vacancy-ordered double perovskite PtCs2Cl6, uniaxially strained by -0.5% along [111] by HSE06@PBE => calculated bandgap energy 3.4 eV [measured: unstrained PtCs2Cl6 (Fm-3m): optical gap 2.16 eV (powder)]
orthorhombic Tl<sub>2</sub>ClBr (Amm2) by HSE06@PBE => calculated bandgap energy 2.6 eV
trigonal Na<sub>2</sub>CuCl<sub>3</sub> (P-3m1), at p = 12 GPa by LAK => calculated bandgap energy 3.6 eV
orthorhombic Al<sub>4</sub>PAs<sub>2</sub>Sb (Pmm2), uniaxially strained by -1% along [001] by HSE06@PBE => calculated bandgap energy 1.6 eV
orthorhombic NbMo (Cmmm), (001) in-plane biaxial strain of -2% by SCAN => calculated bandgap energy 0.0 eV
cubic ZrTi (Pm-3m) by LDA => calculated bandgap energy 0.0 eV
cubic Rb<sub>2</sub>ScAgBr<sub>6</sub> (Fm-3m), (111) in-plane biaxial strain of +1.5% by HSE06 => calculated bandgap energy 4.1 eV
monoclinic SiO<sub>2</sub> (C2/c), uniaxially strained by -3% along [001] by PBE => calculated bandgap energy 5.6 eV [measured: unstrained SiO2 (α-quartz, P3121): band gap 8.9 eV]
orthorhombic Zr<sub>3</sub>TiO<sub>8</sub> (C222), (100) in-plane biaxial strain of -2.25% by PBE+U => calculated bandgap energy 3.1 eV
GeSi3 (P3m1), +3% biaxial strain in the (0001) plane, other dimensions held by GW (G₀W₀@PBE) => calculated bandgap energy 0.7 eV
TaCrTe4 (#10), alternating spin-up and spin-down (100) planes by HSE06 => calculated bandgap energy 0.0 eV
tetragonal Hf<sub>3</sub>ZrO<sub>8</sub> (P-42m), (001) in-plane biaxial strain of +1% by PW91 => calculated bandgap energy 4.2 eV
cassiterite (SnO<sub>2</sub>), under biaxial strain of +1.5% in the (110) plane, other dimensions fixed by HSE06 => calculated bandgap energy 2.1 eV [measured: unstrained SnO2 (P42/mnm): band gap 3.6 eV (300 K, optical)]
orthorhombic BiInO<sub>3</sub> (Pnma), (001) in-plane biaxial strain of +3% by HSE06@PBE => calculated bandgap energy 3.4 eV
tetragonal NaLaTi<sub>2</sub>O<sub>6</sub> (P4/mmm), uniaxially strained by +1.2% along [010] by PBEsol => calculated bandgap energy 1.9 eV
GeSi5C6 (P3m1) by HSE06@PBE => calculated bandgap energy 2.7 eV
hexagonal BaAlPO<sub>3</sub>F<sub>2</sub> (P-62c) by TPSS => calculated bandgap energy 0.5 eV
tetragonal BiAlO<sub>3</sub> (I4/mcm) by r2SCAN => calculated bandgap energy 2.1 eV
tetragonal SnGeSi<sub>6</sub> (P-42m), at p = 6 GPa by B3LYP => calculated bandgap energy 1.3 eV
monoclinic CdZn<sub>3</sub>O<sub>4</sub> (Cm), at p = 8 GPa by PBE => calculated bandgap energy 0.4 eV [measured: CdZn3O4 (alloy, P63mc): band gap 2.46 eV (film, near-band-edge luminescence)]
hexagonal Ti<sub>4</sub>CdAlC<sub>2</sub> (P-6m2) by PBE => calculated bandgap energy 0.0 eV
ScTaO4 (P21) by LDA => calculated bandgap energy 3.1 eV
Y3ScIn4Ga4N12 (P3m1), on the lattice of Y3ScIn4Al4N12 by LAK => calculated bandgap energy 2.3 eV
hexagonal KNbSe<sub>2</sub> (P6<sub>3</sub>/mmc), (0001) in-plane biaxial strain of -1% by HSE06@PBE => calculated bandgap energy 1.1 eV